Simulation summary

Within PBEsol, ordered Na0.5Li0.5TaS2 [#164] (-1.5% biaxial strain parallel to (0001)) is found to have a volume of 16.0 Å³ per atom.

ordered Mg0.5Zn0.5Se [#166] (-3.6% biaxial strain parallel to (10-10)) was studied in SCAN+rVV10, where its volume equals 18.6 Å³ per atom.

NbPt3 [Pm-3m] was studied in PET-OMAD-S (machine-learned potential), where its Voigt–Reuss–Hill shear modulus equals 76.47 GPa, its E_VRH equals 207.9 GPa, its C11 equals 321.6 GPa, its C12 equals 209.4 GPa, its C44 equals 94.06 GPa and its polycrystalline Poisson's ratio ν (Hill average) equals 0.360.

Within WC, TaAu intermetallic [#123] (remark: without LO-TO splitting) is found to have a highest optical phonon frequency at Γ of 158 1/cm.

Sc2PdLi intermetallic [#71] was studied in SevenNet-0 (machine-learned potential), where its largest normal-mode wavenumber at the simulation cell's Brillouin-zone center equals 287.6 1/cm.

ordered Zn0.75Cd0.25S [#221] was studied in LDA, where its density of states within about 0.4 eV of the Fermi energy equals 0.185 states/eV per atom and its largest normal-mode wavenumber at the simulation cell's Brillouin-zone center equals 324.1 1/cm.

ordered IrAl0.5Ga0.5 [#225] (in the unit cell of Ir2ZnGa) was studied in HSE06, where its calculated E_gap equals 0.00 eV.

Within LDA, barium strontium tungsten oxide (Ba2SrWO6) [#148] is found to have a volume of 15.2 Å³ per atom.

Within SevenNet-l3i5 (machine-learned potential), LaCuSeTe [R-3m] is found to have a formation energy from the elements of -1.15 eV atom⁻¹.

AlAsGaN [#160] was studied in r2SCAN, where its density ρ equals 4.715 g/cc, its ⟨d_NN⟩ equals 2.072 angstrom, its a-axis length equals 3.558 angstrom, its c-axis length equals 35.78 angstrom and its ⟨d_NN⟩ (As site, 4-fold coordination) equals 2.355 angstrom.

Within PBEsol, Sc2AgGa3 intermetallic [#25] (under 4 GPa) (remark: without LO-TO splitting) is found to have a highest optical phonon frequency at Γ of 266 1/cm.

calcium lanthanum palladium arsenide (CaLaPd2As2) [#164] (uniaxially strained by +2.4% along [11-20]) was studied in r2SCAN, where its density of states within about 0.2 eV of the Fermi energy equals 0.271 states/eV per atom and its axial stress under uniaxial loading (tensile positive) equals 2.416 GPa.

Within Stillinger-Weber (force field), 10H-SZn [#186] (+1.5% biaxial strain parallel to (11-20)) is found to have a volume of 20.0 Å³ per atom. When unstrained SZn (10-layer polytype, P63mc) is measured, the volume is 19.76 Å³/atom (diffraction).

Within PBEsol, As2Ba3H3Mg3Sb [#146] is found to have a harmonic average of the effective mass of holes over crystal directions of 0.447 m0, a Voigt–Reuss–Hill shear modulus of 27.12 GPa, an E_VRH of 65.97 GPa, a largest normal-mode wavenumber at the simulation cell's Brillouin-zone center of 917.6 1/cm, an energy relative to the composition-weighted average of BaMgAsH and BaMgSbH in their P3m1 forms of 3.819 meV atom⁻¹ and a polycrystalline Poisson's ratio ν (Hill average) of 0.216.

Within SevenNet-0 (machine-learned potential), Ti2CoAl3 intermetallic [#166] is found to have a C44 of 51.91 GPa, a polycrystalline Poisson's ratio ν (Hill average) of 0.331, a speed of sound (longitudinal, polycrystalline) of 6.728 km s⁻¹, a v_t (polycrystal) of 3.380 km s⁻¹ and an elastic-constant Debye temperature T_D of 458.5 K.

Cu2CdSiSe4 [Pmn21] (+2% uniaxial strain along [100]) was studied in HSE06 (remark: without LO-TO splitting), where its highest optical phonon frequency at Γ equals 425 1/cm.

ordered LaIn0.5Ga1.5Al2 [#38] was studied in vdW-DF3-opt2, where its density of states within about 0.2 eV of the Fermi energy equals 0.512 states/eV per atom.

Within TASK, SSe5Sn3 [#156] (under 2 GPa) is found to have a calculated minimum direct band gap of 1.590 eV. Measurements on SSe5Sn3 (alloy, P-3m1) at ambient pressure find an optical gap of 1.41 eV (300 K, piezoreflectance).

MgY3S [Pm-3m] was studied in MACE-MPA-0 (machine-learned potential), where its formation energy from the elements equals -0.71 eV atom⁻¹.

Within optB88-vdW, BCHfZr2 [#15] is found to have a density of states within about 0.4 eV of the Fermi energy of 0.538 states/eV per atom and an energy relative to the composition-weighted average of HfZr2C2 and HfZr2B2 in their Immm forms of -3.675 meV atom⁻¹.

Within HSE06, Ge2NbO6Sc [#38] is found to have a calculated E_gap of 4.03 eV.

indium aluminum nitride (InAl2N3) [#119] (-0.5% biaxial strain parallel to (001)) was studied in r2SCAN, where its a-axis length equals 3.211 angstrom, its c-axis length equals 13.86 angstrom, its density ρ equals 4.898 g/cc, its ⟨d_NN⟩ equals 1.942 angstrom, its shortest bond length from In to its first coordination sphere equals 2.133 angstrom and its maximum first-shell bond length around indium equals 2.133 angstrom.

Au2CaSe2SiTe2 [#5] was studied in HISS+SOC (remark: doubtful: the cell's symmetry or starting geometry may have kept it from a lower structure), where its calculated minimum direct band gap equals 0.957 eV.

Within LDA, stannite-type CdCu2SnTe4 is found to have a formation energy from the elements of -0.16 eV atom⁻¹.

Within r2SCAN, antiperovskite CNi3Zn is found to have a volume of 10.4 Å³ per atom.

Within HISS, silver tantalum oxide (AgTaO3) [#12] (+0.8% biaxial strain parallel to (010)) is found to have a calculated E_gap of 3.94 eV.

Within PBEsol, Ca2Rh3Pd intermetallic [#166] (in the unit cell of Ca2Rh3Ni) is found to have a lowest zone-centre optic mode frequency (negative when imaginary) of 92.19 1/cm.

ordered ZnS0.5Se0.25Te0.25 [#99] was studied in LDA (remark: doubtful: it includes the strain energy of another functional's geometry), where its formation energy from the elements equals -0.42 eV atom⁻¹.

Within PET-OMat-S (machine-learned potential), CN2Rb2 [#12] is found to have a volume of 21.6 Å³ per atom.

ordered Sr0.75Ca0.25RhSn [#107] was studied in SevenNet-l3i5 (machine-learned potential), where its bulk elastic modulus equals 29 GPa.

Within PET-OMat-S (machine-learned potential), BeBi4PbSnZn [#82] is found to have a bulk elastic modulus of 35 GPa.

Within HISS, Ir5Al4Ge [P4/mmm] (-2% uniaxial strain along [110]) is found to have a calculated E_gap of 0.00 eV.